Computed values

monoclinic SnSiGeO6 in P2 by LDA -> average volume per atom 16.9 Å³ per atom
orthorhombic TiO2 in Pnma by PBEsol -> average volume per atom 16.6 Å³ per atom; vs lab value: TiO2 (P42/mnm): volume 10.39 Å³/atom (300 K, diffraction)
trigonal ZrSi3C4 in P3m1 by PBEsol -> average volume per atom 11.7 Å³ per atom
rhombohedral PtRu2 in R32 by PBEsol -> average volume per atom 13.9 Å³ per atom
monoclinic ScIn5N6 in Cm by PBE -> average volume per atom 16.2 Å³ per atom
trigonal Pb2CGe in P3m1 by PBEsol -> average volume per atom 24.4 Å³ per atom
h-BN in P63/mmc, +1.5% (0001) biaxial strain by LDA -> average volume per atom 9.0 Å³ per atom; vs lab value: unstrained BN (P63/mmc): volume 9.04 Å³/atom (diffraction)
orthorhombic WTiO5 in Pmn21 by PET-OMat-S (machine-learned potential) -> average volume per atom 13.6 Å³ per atom
hexagonal VTaN2 in P-6m2, at a pressure of 3 GPa by PBEsol -> average volume per atom 9.5 Å³ per atom
cubic Al2CoLi in Fm-3m by PBE -> average volume per atom 12.6 Å³ per atom
MgScTe2I in P2/m by PBE -> average volume per atom 31.3 Å³ per atom
ilmenite-type NbLiO3 by PBE -> average volume per atom 11.4 Å³ per atom; vs lab value: volume 11.26 Å³/atom (diffraction)
BiFeO3 in R3m by MACE-MPA-0 (machine-learned potential) -> average volume per atom 13.7 Å³ per atom; vs lab value: BiFeO3 (R3c): volume 12.47 Å³/atom (295 K, diffraction)
cubic FeNaCs2F6 in Fm-3m by PBE+U -> average volume per atom 17.0 Å³ per atom; vs lab value: volume 16.68 Å³/atom (diffraction)
rhombohedral MoSTe in R3m, -3% (0001) biaxial strain by PBE+rVV10L -> average volume per atom 20.6 Å³ per atom
B2 RuTi by MACE-MPA-0 (machine-learned potential) -> average volume per atom 14.6 Å³ per atom; vs lab value: volume 14.47 Å³/atom (diffraction)
orthorhombic Ni3PtSi4 in Cmc21, +1.6% [010] uniaxial strain by GFN1-xTB (tight binding) (remark: doubtful: it relaxed to a cell whose proportions differ from the given one's by over 8%) -> average volume per atom 14.6 Å³ per atom
fluorite-type SrCl2, Pbcn starting configuration by MS2 -> average volume per atom 28.6 Å³ per atom; vs lab value: volume 28.30 Å³/atom (diffraction)
trigonal TaSnS4 in P3m1 by r2SCAN+D3(BJ) -> average volume per atom 21.3 Å³ per atom
WTi3SSe7 in P3m1 by GFN1-xTB (tight binding) (remark: doubtful: it relaxed to a cell whose proportions differ from the given one's by over 8%) -> average volume per atom 18.7 Å³ per atom
Cu2ZnSnSe4 in I-42m, +0.8% biaxial strain in the (001) plane by PET-MAD-S 1.6 (machine-learned potential) -> average volume per atom 23.3 Å³ per atom; vs lab value: unstrained Cu2ZnSnSe4 (I-42m): volume 22.93 Å³/atom (diffraction)
Sr2Hf2O5Te in I422, at 4 GPa by PET-MAD-S 1.6 (machine-learned potential) -> average volume per atom 16.0 Å³ per atom
cubic AlLaO3 in Pm-3m, +1% (111) biaxial strain by PBE+D4 -> average volume per atom 11.0 Å³ per atom; vs lab value: unstrained AlLaO3 (Pm-3m): volume 11.08 Å³/atom (diffraction)
AuAgHg2 in Pmm2, -2.25% biaxial strain in the (001) plane by PET-OMAD-S (machine-learned potential) -> average volume per atom 18.6 Å³ per atom
LiNbO3-type ZnGeO3 by rigid-ion Morse (force field) -> average volume per atom 9.4 Å³ per atom
cubic MnNi6Se8 in Fm-3m by LDA -> average volume per atom 15.3 Å³ per atom
cubic K2TeCl6 by PET-OMat-S (machine-learned potential) -> average volume per atom 31.1 Å³ per atom; vs lab value: volume 28.96 Å³/atom (diffraction)
rhombohedral AlInO3 in R32, -0.5% (0001) biaxial strain by MACE-MPA-0 (machine-learned potential) -> average volume per atom 10.8 Å³ per atom
trigonal Cd2SrAs2 in P-3m1 by PBEsol -> average volume per atom 25.1 Å³ per atom
hexagonal AlScCu2O4 in P-6m2, +3% (11-20) biaxial strain by MACE-MPA-0 (machine-learned potential) -> average volume per atom 12.2 Å³ per atom
rhombohedral Pb2SeTe in R-3m, +2% (0001) biaxial strain by LDA -> average volume per atom 30.0 Å³ per atom
ZrNF in F-43m, +1% uniaxial strain along [001] by PBEsol -> average volume per atom 11.5 Å³ per atom